Relaxed structures from a DFT study of Mo on B's site in BN (F-43m)

They can include metastable forms and reference structures, such as a clean host or a free molecule. Learned potentials proposed many of the starting structures, and made any amorphous part.

A periodic cell (B63MoN64, charge -2, net moment 5 μB), relaxed in DD-RSH-CAM:
128
Lattice="-7.2194 0 7.2194 0 7.2194 7.2194 -7.2194 7.2194 0" pbc="T T T"
N -2.709 2.702 2.704
N -4.516 4.51 2.704
N -6.323 6.316 2.721
N -8.121 8.115 2.721
B -3.612 3.606 3.61
B -5.422 5.416 3.612
B -7.222 7.216 3.612
B -9.022 9.016 3.612
N -4.516 2.703 4.511
N -6.319 4.51 4.512
N -2.709 4.51 4.511
N -8.126 6.311 4.515
N -4.516 6.313 4.512
N -9.927 8.119 4.512
N -6.318 8.12 4.515
N -8.125 9.921 4.512
B -5.422 3.608 5.421
B -7.223 5.409 5.414
B -3.614 5.416 5.421
B -9.028 7.215 5.414
B -5.416 7.217 5.414
B -10.83 9.016 5.421
B -7.221 9.022 5.414
B -3.617 9.028 5.409
B -9.022 10.824 5.421
N -6.322 2.72 6.318
N -8.126 4.512 6.314
N -4.516 4.51 6.315
N -9.925 6.311 6.314
N -6.32 6.314 6.316
N -2.726 6.316 6.318
N -11.718 8.116 6.318
N -8.124 8.118 6.317
N -4.518 8.12 6.314
N -9.928 9.922 6.315
N -6.318 9.919 6.314
N -8.122 11.712 6.318
B -7.222 3.607 7.22
B -9.028 5.41 7.219
B -5.415 5.409 7.222
B -10.83 7.216 7.22
B -7.222 7.216 7.22
B -3.614 7.215 7.22
B -9.029 9.023 7.222
B -5.416 9.022 7.219
B -10.832 10.826 7.228
B -7.222 10.824 7.22
Mo -7.222 14.436 7.222
B -12.609 9.048 7.251
B -9.054 12.603 7.252
N -8.121 2.719 8.117
N -9.928 4.51 8.12
N -6.318 4.512 8.123
N -11.719 6.317 8.117
N -8.123 6.314 8.12
N -4.519 6.311 8.123
N -9.925 8.12 8.123
N -6.32 8.117 8.12
N -2.725 8.115 8.117
N -8.126 9.919 8.123
N -4.516 9.922 8.12
N -11.697 9.96 8.122
N -9.966 11.691 8.122
N -6.323 11.713 8.117
N -13.322 8.336 8.338
N -8.342 13.315 8.339
B -9.021 3.608 9.02
B -10.83 5.416 9.02
B -7.22 5.409 9.027
B -9.029 7.217 9.027
B -5.415 7.214 9.027
B -10.826 9.028 9.033
B -7.224 9.023 9.027
B -3.614 9.015 9.02
B -12.629 10.831 9.033
B -9.034 10.82 9.033
B -5.423 10.824 9.02
B -10.837 12.623 9.033
B -12.61 7.248 9.052
B -14.409 9.047 9.051
B -7.254 12.604 9.051
B -9.053 14.403 9.052
N -8.125 4.51 9.924
N -9.928 6.313 9.924
N -6.317 6.311 9.922
N -8.127 8.12 9.922
N -4.516 8.119 9.924
N -9.93 9.924 9.927
N -6.319 9.922 9.924
N -11.734 11.727 9.927
N -11.697 8.119 9.963
N -13.539 9.961 9.963
N -8.125 11.691 9.963
N -9.967 13.532 9.963
B -9.022 5.416 10.828
B -10.832 7.225 10.83
B -7.222 7.216 10.828
B -12.629 9.028 10.836
B -9.034 9.028 10.825
B -5.422 9.016 10.828
B -14.432 10.825 10.83
B -10.832 10.825 10.831
B -7.232 10.826 10.83
B -12.63 12.623 10.825
B -9.034 12.623 10.836
B -10.831 14.426 10.83
N -8.122 6.316 11.714
N -9.966 8.118 11.694
N -6.322 8.116 11.714
N -11.734 9.924 11.731
N -8.125 9.96 11.694
N -13.539 11.691 11.694
N -9.93 11.727 11.731
N -11.697 13.533 11.694
B -9.053 7.249 12.609
B -7.255 9.047 12.609
B -12.629 10.82 12.628
B -9.034 10.831 12.628
B -14.409 12.604 12.609
B -10.827 12.623 12.628
B -12.61 14.403 12.608
N -8.341 8.335 13.319
N -13.323 13.316 13.319
N -9.966 9.96 13.535
N -11.697 11.691 13.535
B -9.051 9.045 14.406
B -10.832 10.826 14.428
B -12.612 12.606 14.406
